First-principles data

Compound & Space group & System & Method & Average volume per atom [A^3/atom] & measured \\
\hline
monoclinic Pb3ZrHfSnO9 & Pm & +1% uniaxial strain along [100] & PET-OMat-S (machine-learned potential) & 14.7 & - \\
Pb2SeTe & P4/mmm & - & DFT (PBEsol) & 30.9 & - \\
cubic Ba2HfZrO6 & Fm-3m & - & SevenNet-0 (machine-learned potential) & 15.1 & - \\
alpha-Sc & - & - & DFT (PBE) & 24.6 & volume = 24.81 Å³/atom (diffraction) \\
tetragonal TbTe2 & P4/nmm & - & SevenNet-0 (machine-learned potential) & 29.4 & - \\
tetragonal KAsTe2 & P4/mbm & - & PET-MAD-S 1.6 (machine-learned potential) & 34.2 & - \\
trigonal CuNi2AuSn2 & P-3m1 & - & PET-OMat-S (machine-learned potential) & 15.7 & - \\
rhombohedral Ge3Hf3N8 & R3 & - & DFT (PBE) & 13.6 & - \\
PtIn2 & Fm-3m & - & DFT (PBEsol) & 21.6 & volume = 21.37 Å³/atom (diffraction) \\
Ge4Si3 & R3m & -1.2% biaxial strain in the (0001) plane & DFT (PBEsol) & 21.1 & - \\
trigonal W2Mo2SeTe7 & P3m1 & - & rev-vdW-DF2 & 25.0 & - \\
Heusler LiPd2Ga & - & - & DFT (PBEsol) & 13.3 & - \\
InGa4N5 & R3m & +1.5% biaxial strain in the (0001) plane & GFN1-xTB (tight binding) & 14.0 & - \\
B2 NiGa & Pm-3m & -1% biaxial strain in the (110) plane & vdW-DF2 & 13.7 & unstrained NiGa (Pm-3m): volume = 12.02 Å³/atom (diffraction) \\
IrCu2 & P-3m1 & - & vdW-DF-cx & 12.6 & - \\
hexagonal Os & P63/mmc & at 7.5 GPa & DFT (PBE) & 13.9 & Os (P63/mmc) at ambient pressure: volume = 13.99 Å³/atom (diffraction) \\
monoclinic SnGeO2 & Cm & - & rev-vdW-DF2 & 16.6 & - \\
Os4Cd3Si3 & C2/m & - & PET-MAD-S 1.6 (machine-learned potential) & 15.0 & - \\
TaVO5 & C2/m & +1% biaxial strain in the (001) plane & DFT (PBE) & 16.5 & unstrained TaVO5 (Pnma): volume = 16.19 Å³/atom (diffraction) \\
CdZn3S3Se & Cm & - & Stillinger-Weber (force field) & 21.8 & - \\
tetragonal InGaO2 & P4mm & - & rev-vdW-DF2 & 16.3 & - \\
monoclinic NbPO5 & C2/c & - & DFT (PBEsol) & 12.9 & NbPO5 (P4/n): volume = 11.97 Å³/atom (298 K, diffraction) \\
rhombohedral LiFe6SnGe3 & R3m & -0.8% biaxial strain in the (0001) plane & DFT (PBE) & 13.6 & - \\
Ti3AlB & Pm-3m & -3.6% uniaxial strain along [110] & DFT (PBE) & 15.3 & - \\
hexagonal Cu2InGaO4 & P-6m2 & - & SevenNet-l3i5+D3(BJ) (machine-learned potential) & 12.5 & - \\
BaPbTi2O6 & P4/mmm & -0.75% biaxial strain in the (001) plane & SevenNet-0 (machine-learned potential) & 12.7 & - \\
TiTa3Mo4 & Cmm2 & +0.5% biaxial strain in the (010) plane & DFT (r2SCAN) & 16.7 & - \\
orthorhombic TaZn2 & Cmmm & -0.8% uniaxial strain along [001] & PET-OMat-S (machine-learned potential) & 15.6 & - \\
orthorhombic Mn2FeCo3Ni6 & Pmm2 & +1.6% biaxial strain in the (001) plane & MEAM (force field) & 11.4 & - \\
trigonal MgCdSe2 & P3m1 & -0.75% biaxial strain in the (11-20) plane & DFT (PBE) & 28.0 & - \\
orthorhombic GeRuSe4 & Cmmm & at 1 GPa & PET-OMAD-S (machine-learned potential) & 21.3 & - \\
hexagonal In4O4SeS & P-6m2 & -1% biaxial strain in the (0001) plane & DFT (r2SCAN) & 15.2 & - \\